At the AM05 level, Pb2SnNbO6 (No. 123) (at 10 GPa) shows a mean atomic volume of 13.0 A^3/atom.
According to DFT (PBE), HfTiN2 (Pmmn) (-2% biaxial strain in the (001) plane) has a mean atomic volume of 10.5 A^3/atom.
At the DFT (PBE) level, W2MoN3 (No. 187) shows a mean atomic volume of 10.4 A^3/atom.
At the DFT (PBEsol) level, Sr2NI (No. 166) shows a mean atomic volume of 26.2 A^3/atom. Measurements on it find a volume of 26.83 Å³/atom (diffraction).
At the rSCAN level, wurtzite AlP (No. 186) shows a mean atomic volume of 20.5 A^3/atom.
According to DFT (PBEsol), ZrTi2VSi4 (Pmmm) has a mean atomic volume of 14.6 A^3/atom.
At the PET-MAD-S 1.6 (machine-learned potential) level, PbSnPF (No. 38) (at 2 GPa) shows a mean atomic volume of 22.3 A^3/atom.
At the PET-OMAD-S+D3(BJ) (machine-learned potential) level, 4H-SiC shows a mean atomic volume of 10.2 A^3/atom. As measured, SiC (51-layer polytype, R3m) has a volume of 10.34 Å³/atom (diffraction).
At the MACE-MPA-0 (machine-learned potential) level, ordered Cd0.8Hg0.2S0.4Te0.6 (No. 8) (+2% biaxial strain in the (100) plane) shows a mean atomic volume of 32.9 A^3/atom.
At the GFN1-xTB (tight binding) level, 4H-Ge (No. 194) (+1% biaxial strain in the (0001) plane) shows a mean atomic volume of 24.7 A^3/atom. Experimentally, unstrained Ge (Fd-3m) has a volume of 22.63 Å³/atom (diffraction).
At the DFT (PBEsol) level, InGaO3 (R3c) (-0.8% uniaxial strain along [11-20]) shows a mean atomic volume of 11.0 A^3/atom. In the lab, unstrained InGaO3 (P63/mmc) shows a volume of 11.42 Å³/atom (diffraction).
According to DFT (PBE), ordered AlAs0.6Sb0.4 (No. 5) has a mean atomic volume of 26.0 A^3/atom.
At the PET-OMAD-S (machine-learned potential) level, W3Ge2Si4 (No. 139) (+1.5% biaxial strain in the (001) plane) shows a mean atomic volume of 14.2 A^3/atom.
At the DFT (PBE) level, ordered SbP0.5As1.5Ga (No. 160) shows a mean atomic volume of 28.9 A^3/atom.
At the SevenNet-l3i5 (machine-learned potential) level, CeAuSn (P63mc) shows a mean atomic volume of 25.4 A^3/atom. Experimentally, it has a volume of 24.89 Å³/atom (diffraction).
According to PET-OMat-S (machine-learned potential), zinc-blende MnN (No. 216) (+2% biaxial strain in the (110) plane) has a mean atomic volume of 10.1 A^3/atom.
At the DFT (PBEsol) level, MoMnB4 (No. 47) shows a mean atomic volume of 8.1 A^3/atom.
According to GFN1-xTB (tight binding), lonsdaleite-type Sn has a mean atomic volume of 34.5 A^3/atom. Measurements on Sn (I41/amd) find a volume of 27.06 Å³/atom (298 K, diffraction).
At the DFT (PBE) level, CsCl-type RbBr shows a mean atomic volume of 37.0 A^3/atom. Measurements on RbBr (Fm-3m) find a volume of 40.65 Å³/atom (diffraction).
According to DFT (PBEsol), NiSi (No. 65) has a mean atomic volume of 11.1 A^3/atom. As measured, NiSi (Pnma) has a volume of 12.15 Å³/atom (diffraction).
According to PET-OMat-S (machine-learned potential), K2PtC2 (No. 164) (+3% biaxial strain in the (11-20) plane) has a mean atomic volume of 25.6 A^3/atom.
At the DFT (PBEsol) level, Ba2TiSnO6 (P4/mmm) (+1.5% biaxial strain in the (110) plane) shows a mean atomic volume of 13.7 A^3/atom.
At the MACE-MPA-0 (machine-learned potential) level, SnSi3C4 (P-43m) (-1% biaxial strain in the (111) plane) shows a mean atomic volume of 11.6 A^3/atom.
According to PBE+D3(BJ), MoAs2 (I4/mmm) has a mean atomic volume of 15.7 A^3/atom. As measured, MoAs2 (C2) has a volume of 16.77 Å³/atom (diffraction).